According to HSE06+D3(BJ), a 2D form of S2Sn (2L, parallel, top-layer S over bottom-layer Sn) has a theoretical band gap E_g of 2.19 eV. According to PBE, ordered Mo0.25W0.75 in R-3m has a theoretical band gap E_g of 0.00 eV. At the PBE0@PBE level, Hf2HgO6Zn in R-3 (SL with (m, n) = (2, 2)) shows a theoretical band gap E_g of 4.24 eV. When CoPt (phase not stated) is measured, the band gap is 0 eV (metallic, no gap). At the WC level, L10 CoPt (SL with (m, n) = (1, 1)) shows a theoretical band gap E_g of 0.00 eV. At the WC level, Al2BiSb in P-4m2 shows a theoretical band gap E_g of 0.63 eV. When MoSSe (P3m1) is measured, the band gap is 1.96 eV (film, 1 layer, 13 K, scanning tunnelling spectroscopy). At the HSE06@PBE level, MoSSe in Pm (SL with (m, n) = (1, 1)) shows a theoretical band gap E_g of 1.16 eV. According to optB88-vdW, Ru2SnZn in P4/mmm has a theoretical band gap E_g of 0.00 eV. According to rSCAN, Ti6BSi2 in P-62m has a theoretical band gap E_g of 0.00 eV. In the lab, AlCuSe2 (I-42d) shows a band gap of 2.67 eV (chalcopyrite). According to PBE0+D3(BJ)-ATM, chalcopyrite AlCuSe2 in I-42d has a theoretical band gap E_g of 2.76 eV. At the HSE06@PBE level, BrCl4Cs2ISn2 in P4/mmm (SL with (m, n) = (1, 1)) (remark: doubtful: differences from other cells or methods may come from unequal k-meshes, smearings or other settings) shows a theoretical band gap E_g of 1.12 eV. According to mBJ, AlGaIn2N4 in Pm (SL with (m, n) = (2, 2)) has a theoretical band gap E_g of 1.93 eV. At the MS2 level, AlGaN6Sc4 in Pmmm (SL with (m, n) = (1, 1)) shows a theoretical band gap E_g of 1.03 eV. At the r2SCAN level, PrSbTe in P4/nmm (remark: doubtful: the cell isn't fully relaxed) shows a theoretical band gap E_g of 0.00 eV. According to PBE+D3(BJ), LiS2Sb in P4/mmm has a theoretical band gap E_g of 0.00 eV. According to LAK, HfSn3Se4S4 in R3m (1 + 1 superlattice) has a theoretical band gap E_g of 0.83 eV. According to AM05, Fe2Ni4PdPt in Pmm2 (SL with (m, n) = (1, 1)) has a theoretical band gap E_g of 0.00 eV.